Calculated properties

Within DFT (PBE), the (101̄0) facet of wurtzite ZnO (film thickness 8.4 Å) is found to have a CBM depth below vacuum of 4.74 eV. Experiment gives it an electron affinity of 4.6 eV ((10-10) face).

Within DFT (PBEsol), the (010) facet of Al₂Se₃ (No. 9) (film thickness 6.7 Å) is found to have a CBM depth below vacuum of 3.90 eV.

A free-standing 2D crystal of 3R-MoS₂ (number of layers: 2) was studied in PBE+D3(BJ) (remark: doubtful), where its CBM depth below vacuum equals 4.11 eV. In experiments on MoS2 (P63/mmc), the electron affinity is 4 eV.

A sheet of WMoSSe3 (Pmn21) (4 layers) was studied in r2SCAN+D3(BJ) (remark: doubtful), where its CBM depth below vacuum equals 3.80 eV.

Within TPSS, the (010) facet of HfGeN₂O (No. 9) (film thickness 6.2 Å) is found to have a CBM depth below vacuum of 2.90 eV.

The (010) surface of MgCd3S2Se2 (Cm) (6.3 Å film) was studied in HSE06@PBE, where its CBM depth below vacuum equals 3.66 eV.

The (110) facet of zinc blende CuCl (film thickness 3.8 Å) was studied in DFT (r2SCAN), where its CBM depth below vacuum equals 3.02 eV.

A free-standing 2D crystal of Ge₄TeSe₃ was studied in DFT-LDA, where its CBM depth below vacuum equals 3.53 eV.

Within DFT (PBE), the (112̄0) facet of wurtzite InSb (No. 186) (film thickness 11.7 Å) is found to have a CBM depth below vacuum of 4.01 eV. In experiments on InSb (F-43m), the electron affinity is 4.6 eV.

The (112̄0) facet of Zn₃S₂Se (No. 156) (film thickness 7.7 Å) was studied in PBE0@PBE, where its CBM depth below vacuum equals 2.94 eV.

Within r2SCAN+D3(BJ), a free-standing 2D crystal of 2H-PbI₂ (number of layers: 1) is found to have a CBM depth below vacuum of 3.68 eV.

Within DFT (PBE), the (100) facet of Zn₃O₂S (No. 44) (film thickness 3.5 Å) is found to have a CBM depth below vacuum of 3.70 eV.

A free-standing 2D crystal of HfPt₃Se₄Te₄ (No. 156) (number of layers: 2) was studied in rev-vdW-DF2 (remark: doubtful), where its CBM depth below vacuum equals 5.45 eV.

The (001) facet of rock salt SnSe (film thickness 12.0 Å) was studied in BLYP, where its CBM depth below vacuum equals 3.20 eV. Experimentally, SnSe (orthorhombic (GeS-type, Pnma)) has an electron affinity of 4.03 eV ((100) face, photoemission plus optical absorption).

The (112̄0) facet of wurtzite GaN (No. 186) (film thickness 11.1 Å) was studied in WC, where its CBM depth below vacuum equals 3.97 eV. In experiments on GaN (P63mc), the electron affinity is 4.1 eV.

Within DFT (r2SCAN), the (010) facet of SiO₂ (No. 33) (film thickness 14.2 Å) is found to have a CBM depth below vacuum of 3.76 eV. Measurements on SiO2 (amorphous) find an electron affinity of 0.9 eV (300 K, approximate).

Within DFT (PBEsol), the (100) surface of NaLiAsPN4 (I-4) (9.9 Å film) is found to have a CBM depth below vacuum of 3.24 eV.

A free-standing 2D crystal of Ge₂SSe (No. 26) (number of layers: 4) was studied in rev-vdW-DF2 (remark: doubtful), where its CBM depth below vacuum equals 4.13 eV.

A free-standing 2D crystal of WMoO₆ (No. 31) (number of layers: 1) was studied in DFT (PBE) (remark: doubtful), where its CBM depth below vacuum equals 7.12 eV.

Within RPBE, the (11-20) surface of ZnSiN2 (R-3m) (5.6 Å film) is found to have a CBM depth below vacuum of 3.50 eV.

Within vdW-DF-C09, a free-standing 2D crystal of α-PbO (No. 129) (number of layers: 4) is found to have a CBM depth below vacuum of 2.74 eV.

A slab cut parallel to the (112̄0) plane of HgCdSe₂ (slab thickness of about 9 Å) was studied in DFT (PBEsol), where its CBM depth below vacuum equals 4.67 eV.

A slab cut parallel to the (100) plane of HfTiO₄ (slab thickness of about 8 Å) was studied in DFT (PBEsol), where its CBM depth below vacuum equals 3.83 eV.

Within rev-vdW-DF2, a free-standing 2D crystal of AlBCO (No. 156) (number of layers: 1) (remark: doubtful) is found to have a CBM depth below vacuum of 3.22 eV.